Formula, Space group, Functional, Remark, Result, expt.
FeIrCu₂, P4mm, PET-OMat-S (machine-learned potential), not the ground state, atomic volume 12.3 A^3/atom, -
CsPbSb, R3m, r2SCAN, -, ρ 5.848 g/cc; mean NN distance 3.303 Å; cell parameter a 4.610 Å; length of lattice vector c 21.38 Å; average distance from the Pb site to its 3 nearest neighbors 3.023 Å, -
In₃Al₅P₆Sb₂, R3m, r2SCAN, without LO-TO splitting, highest-frequency Γ mode without LO–TO splitting 448 cm-1, -
Zr₃Se₃S₂Te, P1, rVV10, doubtful: the gap is so narrow that the bands may be inverted, hole conductivity effective mass (directional harmonic mean) 0.336 mₑ, -
CuSn, P6/mmm, SOGGA, -, atomic volume 18.5 A^3/atom, CuSn (P63/mmc): volume 19.33 Å³/atom (diffraction)
AuSn, Cmcm, MACE-MPA-0 (machine-learned potential), doubtful: it relaxed to a cell whose proportions differ from the given one's by over 8%, ΔE (vs. P63/mmc phase) 14.56 meV/atom, -
SrGe₂Te₃, P3̄m1, MS0, -, average electron effective mass 0.19 mₑ, -
wurtz-stannite CZSiS, -, LDA+U, -, calculated bandgap 1.67 eV, "band gap 3.25 eV (orthorhombic, wurtzite-derived)"